Benchmark for B2 ZrCo

### Lattice constant a
| source | value | notes |
|---|---|---|
| HSE06+D3 | 3.188 Å | calculated |
| PBE0 | 3.243 Å | calculated |
| r²SCAN+D3 | 3.191 Å | calculated |
| DFT (LDA) | 3.105 Å | calculated |
| r²SCAN0 | 3.253 Å | calculated |
| optB86b-vdW | 3.165 Å | calculated |
| DFT (r2SCAN) | 3.209 Å | calculated |
| revTPSS | 3.168 Å | calculated |
| RPBE | 3.224 Å | calculated |
| PBE+D3 | 3.156 Å | calculated |
| vdW-DF3-opt2 | 3.157 Å | calculated |
| DFT (PBEsol) | 3.137 Å | calculated |
| hybrid DFT (HSE06) | 3.242 Å | calculated |
| DFT (PBE) | 3.195 Å | calculated |
| expt. | 3.181 Å | diffraction |
| expt. | 3.197 Å | B2 |
| expt. | 3.196 Å | X-ray diffraction |

### Debye temperature
| source | value | notes |
|---|---|---|
| DFT (r2SCAN) | 390 K | calculated |
| expt. | 347 K | polycrystal, from elastic constants, from ultrasonic elastic moduli at 3 K |

### Formation energy
| source | value | notes |
|---|---|---|
| DFT (LDA) | -0.324 eV/atom | calculated |
| hybrid DFT (HSE06) | -0.448 eV/atom | calculated |
| DFT (r2SCAN) | -0.318 eV/atom | calculated |
| revTPSS | -0.302 eV/atom | calculated |
| rVV10 | -0.327 eV/atom | calculated |
| PBE0 | -0.461 eV/atom | calculated |
| rev-vdW-DF2 | -0.321 eV/atom | calculated |
| BEEF-vdW | -0.311 eV/atom | calculated |
| DFT (PBEsol) | -0.297 eV/atom | calculated |
| BLYP | -0.348 eV/atom | calculated |
| DFT (PBE) | -0.307 eV/atom | calculated |
| PET-OMATPES (a learned potential that was trained on r²SCAN), at its own relaxed structure and not DFT's | -0.34 eV/atom | calculated |
| optB86b-vdW | -0.314 eV/atom | calculated |
| revPBE+D3 | -0.328 eV/atom | calculated |
| expt. | -71.6 kJ/mol, or -0.371 eV/atom | formation enthalpy, 298 K, direct synthesis calorimetry |